First-principles data

Task: estimate the r2SCAN meta-GGA result for Sr2Au3Ge in R-3m, No. 166 (-0.75% biaxial strain in the (0001) plane).
Answer: lattice parameter a 5.800 Å, c-axis length 13.89 Å, density ρ 10.32 g/cm³, ⟨dNN⟩ 3.015 Å, shortest bond length from Au to its first coordination sphere 2.858 Å and longest Au–X distance (X = first-shell neighbor) 3.390 Å

Q: What does B1WC give for BaScAuTe3 in P2_1/m, No. 11?
A: The calculated smallest valence-to-conduction band gap at the same k-point is 0.984 eV.

Q: What does r2SCAN-L give for Ga3Al5As4Bi4 in R3m, No. 160 (remark: doubtful: it includes the strain energy of another functional's geometry)?
A: The E_form is -0.2 eV per atom.

Task: estimate the r2SCAN meta-GGA result for LiSnGaF6 in P312, No. 149.
Answer: density ρ 4.348 g/cm³, ⟨dNN⟩ 1.968 Å, lattice parameter a 5.149 Å, c-axis length 5.147 Å and average Li-site bond length (6 nearest neighbors) 2.014 Å

Q: What does r2SCAN-L give for AuIn in I4_1/amd, No. 141?
A: The volume is 21 Å³ per atom.

Q: What does HSE12+SOC give for Lu5InWO12 in P1, No. 1?
A: The calculated smallest valence-to-conduction band gap at the same k-point is 4.786 eV.

Q: What does TPSS give for TiIr5P in P4/mmm, No. 123?
A: The calculated band gap Eg is 0.0 eV.

Task: estimate the MEAM (force field) result for D022 VNi3 in I4/mmm (+1.6% uniaxial strain along [001]).
Answer: strain-induced change in total energy 2.600 meV per atom and axial stress under uniaxial loading (tensile positive) 4.556 GPa

Q: What does PET-MAD-S 1.6 (machine-learned potential) give for Zr6NiGa2 in P-62m, No. 189 (at 6 GPa) (remark: without LO-TO splitting)?
A: The highest-frequency Γ mode without LO–TO splitting is 229 cm⁻¹.

Task: estimate the r2SCAN+SOC result for Zn6In2N in Fm-3m, No. 225.
Answer: volume 16 Å³ per atom

When InP (P63mc) is measured, the band gap is 1.42 eV (nanostructure, 300 K, photoluminescence).
Q: What does HSE06 hybrid DFT give for WZ InP (+4.5% shear strain between [11-20] and [0001])?
A: The calculated smallest valence-to-conduction band gap at the same k-point is 1.339 eV, the strain-induced change in total energy is 4.782 meV per atom and the shearing stress is 1.323 GPa.

Q: What does HSE06 hybrid DFT give for Hf3Pb in Cmcm, No. 63?
A: The volume is 22 Å³ per atom.